tetragonal CdLi₂GeO₄ [I4̄2m] / QSGW / QSGW direct band gap: 6.49 eV
monoclinic GeAs [C2/m] / QSGW / QSGW direct band gap: 1.36 eV; vs experimental value: band gap 0.8 eV (monoclinic layered, single crystal, 77 K, scanning tunnelling spectroscopy)
tetragonal Sc₂O₂Te [I4/mmm] / QSGW / QSGW direct band gap: 3.12 eV
CaB6 [Pm-3m] / QSGW / QSGW direct band gap: 0.93 eV; vs experimental value: band gap 1.0 eV